Calculations on gold substituting for platinum in NiAs-type PtSn (P63/mmc, #194) (substituted fraction x = 1/16) with GGA-PBE yield a density of states within about 0.4 eV of the Fermi level of 0.365 states/eV per atom.
Calculations on the (0 1 0) face of Ge2IrNi (P21/m, #11) (7.2 Å thick) with GGA-PBE yield a work function of 4.66 eV.
With GGA-PBEsol, we obtain for niobium substituting for tantalum in Mo3N4Ta (P-6m2, #187) (substituted fraction x = 1/4) a density of states within about 0.4 eV of the Fermi level of 0.340 states/eV per atom.
With GGA-PBEsol, we obtain for CdTi (P4/nmm, #129) a volume of 18.2 Å³ per atom. In the lab, it shows a volume of 18.88 Å³/atom (diffraction).
Calculations on a (10-10) film of Ru (about 9 Å thick) with PBE+D2 yield a density of states within about 0.2 eV of the Fermi level of 1.318 states/eV per atom.
With r2SCAN+D4, we obtain for a 2D slab of 3R-GaSe (1L) a cleavage energy of 0.23 J/m².
With LDA, we obtain for CdS2Se2Zn3 (P3m1, #156) a calculated widest gap near the Fermi level of 0.957 eV and a calculated gap between filled and empty levels of 0.957 eV.
Calculations on the (1 1 0) face of AlNi2Ti (Fm-3m, #225) (4.2 Å thick) with r²SCAN (remark: doubtful: it includes the strain energy of another functional's geometry) yield a surface energy of 2.02 J/m².
With optB88-vdW, we obtain for CdIn2O6Zn2 (R3m, #160) a calculated widest gap near the Fermi level of 0.431 eV and a calculated gap between filled and empty levels of 0.431 eV.
With GGA-PBEsol, we obtain for the (110) surface of Zr2PtCu (P4/mmm) (9.4 Å film) a surface energy of 1.68 J/m².
Calculations on a 2D slab of O2PbSn (P4/nmm, #129) (1L) with PBE+D3(BJ) (remark: doubtful) yield an ionization potential of 5.61 eV.
Calculations on the (1 0 0) face of NaSn2 (Fmmm, #69) (11.6 Å thick) with GGA-PBE (remark: doubtful) yield a density of states within about 0.2 eV of the Fermi level of 0.376 states/eV per atom.
Calculations on the (1 1 0) face of Ag2La (Imma, #74) (10.0 Å thick) with SevenNet-0 (machine-learned potential) yield a surface energy of 0.81 J/m².
With GGA-PBEsol, we obtain for the (1 0 0) face of AsIn2P (Pmn21, #31) (8.6 Å thick) an electron affinity of 4.05 eV.
Calculations on a sheet of H2CrO2 (Cmc21) (1 layer) with HSEsol (remark: not the ground state) yield an electron affinity of 1.63 eV.
Calculations on B2Ru3Y (P6/mmm, #191) with r²SCAN yield a density of states within about 0.4 eV of the Fermi level of 0.645 states/eV per atom.
With GGA-PBE, we obtain for the (1 0 0) face of O4TaY (I-4m2, #119) (8.0 Å thick) a surface energy of 0.59 J/m².
Calculations on phosphorus at a substitutional site in C (Fmmm, #69) (substituted fraction x = 1/48) with rVV10 (remark: doubtful: the moment doesn't fit the electron count, so bands are partly filled on this k-mesh) yield a net spin moment of the cell of 0.556 μB and a largest spin moment on one atom of 0.035 μB.
With r²SCAN, we obtain for ZrSnSi2O8 (Cm) (remark: doubtful: it includes the strain energy of another functional's geometry) an energy of formation of -2.72 eV per atom.
Calculations on BiGa3InPSb2 (Cm, #8) with PW91 yield a density of states within about 0.4 eV of the Fermi level of 0.092 states/eV per atom.
With r²SCAN, we obtain for a 2D slab of Ga2SSe (remark: doubtful) an electron affinity of 3.71 eV.
Calculations on CdTe2Zn (I-42d, #122) with GGA-PBE yield an energy of formation of -0.37 eV per atom.
Calculations on Zr (Cmcm, #63) with GGA-PBE yield a lattice constant a of 3.235 Å, a lattice constant b of 5.600 Å, a lattice constant c of 5.167 Å, a density of 6.473 g/cm³, a mean distance to the nearest neighbour of 3.184 Å and a mean distance from Zr to its 12 nearest neighbours of 3.211 Å. In the lab, Zr (P63/mmc) shows a density of 6.45 g/cm³ (given as specific gravity).
Calculations on the (1 0 0) face of B2Ru (Pmmn, #59) (5.7 Å thick) with optB88-vdW (remark: doubtful: it includes the strain energy of another functional's geometry) yield a surface energy of 2.71 J/m².